DFT results

1. orthorhombic La3Pt4Zn7 (Immm, orthorhombic), (0 1 1) face: DFT-r2SCAN γ_surf 1.10 J/m^2
2. orthorhombic La3SnSi (Cmmm, orthorhombic): r²SCAN+rVV10 max. atomic moment 0.12 μB, μ_0M_s 0.00 T, absolute DOS spin polarization at E_F 0.00 %, energy of the lowest non-ferromagnetic order relative to the ferromagnetic state -40 meV per magnetic atom
3. KInSe2 (I-42d): DFT-HSE06 theoretical energy gap 2.26 eV [lab value: KInSe2 (C2/c): optical gap = 2.71 eV (at an unstated temperature, from a Tauc plot of absorption, on a film)]
4. monoclinic Ag2HgSnTe3S (Cm, monoclinic): r²SCAN+rVV10 total magnetic moment per atom 0.00 Bohr magnetons per atom
5. tetragonal TlNdTe4 (P4/nbm, tetragonal), (0 0 1) face: r²SCAN+rVV10 (remark: 4f levels left out) ionization energy 3.65 eV
6. arsenopyrite-type RuSbTe: r²SCANh theoretical E_g^dir 1.35 eV, crystallographic density D_x 8.82 g/cc, decomposition energy (negative if stable) 23 meV atom⁻¹ [lab value: band gap = 0.5 eV, density = 8.87 g/cm³ (arsenopyrite type, 298 K, X-ray density)]
7. orthorhombic CuSbS (Pnma, orthorhombic), (0 1 1) face: DFT-r2SCAN work function 4.75 eV
8. Ti2WHg (P4/mmm), (001) surface: DFT-r2SCAN H adsorption energy (r2SCAN) -0.86 eV
9. stannite-type Cu2CdSnTe4: r²SCAN+rVV10 cell volume per atom 29.7 A^3/atom
10. BaSb2P (C2/m): r²SCAN+rVV10 cell volume per atom 31.6 A^3/atom
11. orthorhombic AuInSe2 (Fdd2, orthorhombic): r²SCAN+rVV10 ΔE_f -0.37 eV atom⁻¹
12. Bi3InTe6 (R3m), start: r²SCAN: GW (G0W0 from r²SCAN) theoretical energy gap 0.54 eV
13. tetragonal Rb2AgIn7 (P4mm, tetragonal): DFT-r2SCAN compression modulus 31 GPa
14. stannite-type Cu2ZnSiS4: DFT-HSE06 theoretical energy gap 2.56 eV [lab value: Cu2ZnSiS4 (orthorhombic, wurtzite-derived, Pmn21): band gap = 3.25 eV]
15. orthorhombic CuHgInTe3 (C222_1, orthorhombic), (5 1 0) face: r²SCAN+rVV10 γ_surf 0.42 J/m^2
16. tetragonal ScPd7Si2 (I4/mmm, tetragonal), (1 0 5) face: DFT-r2SCAN work function 4.33 eV